Computed values

Crystal, Symmetry, Case, Method, Remark, Result, lab value
AlPdTe4, #12, under biaxial strain of -1.6% in the (001) plane, DFT (PBEsol), -, N(E) within ~0.2 eV of E_F 0.452 states/eV per atom; total energy per atom referenced to zero strain 4.114 meV/atom; average in-plane stress (σ_xx + σ_yy)/2 (tensile > 0) -1.674 GPa, -
SnZnSe2, R3m, at 1 GPa, r2SCAN+rVV10, -, V/N 26.2 Å^3/atom, -
Au3Co, #166, -, AM05+SOC, -, N(E) within ~0.2 eV of E_F 0.904 states/eV per atom; highest spin magnetic moment among all atomic sites 1.851 μ_B; maximum absolute site-resolved orbital moment m_orb 0.107 μ_B, -
CdGaNi2, #123, -, hybrid DFT (HSE06), -, incompressibility 136 GPa, -
CsSbSr, #129, -, PET-OMat-S+D3(BJ) (machine-learned potential), without LO-TO splitting, highest optical phonon frequency at Γ 137 cm^-1, -
TaC, Cmcm, -, hybrid DFT (HSE06), -, V/N 12.1 Å^3/atom, TaC (Fm-3m): volume 11.04 Å³/atom (diffraction)
CoInSi, #11, under biaxial strain of +2% in the (010) plane, DFT (r2SCAN), without LO-TO splitting, highest optical phonon frequency at Γ 397 cm^-1, -
ordered Cs0.5Na0.5MgAs0.75P0.25, #107, P = 2 GPa, hybrid DFT (HSE06), -, "theoretical direct gap E_g,dir 1.710 eV", -
PbSe2, #140, P = 1 GPa, DFT (PBEsol), without LO-TO splitting, highest optical phonon frequency at Γ 262 cm^-1, -
Mn4NiPd3, #123, -, DFT (r2SCAN), -, ΔE_f -0.43 eV atom⁻¹, -
full-Heusler LuPd2Sn, -, shear strain of +1.5% between the [001] and [110] directions, r2SCAN+SOC, -, theoretical VBM–CBM gap 0.00 eV, "unstrained LuPd2Sn (BiF3 type, Fm-3m): band gap 0 eV (a metal, no gap)"
O2PtY2, #139, -, DFT (PBEsol), doubtful, N(E) within ~0.2 eV of E_F 0.007 states/eV per atom, -
InRb2SbTe4, #10, -, DFT (r2SCAN), -, average distance from the In site to its 6 nearest neighbors 3.035 Å, -
N2Sc2Ti, #71, -, PET-OMat-S (machine-learned potential), -, incompressibility 153 GPa, -
Hf2WNi, P4/mmm, -, DFT (PBEsol), -, ΔE_f -0.17 eV atom⁻¹, -
SrNi2Si2, I4/mmm, -1.2% biaxial strain in the (001) plane, DFT (PBEsol), without LO-TO splitting, highest optical phonon frequency at Γ 361 cm^-1, -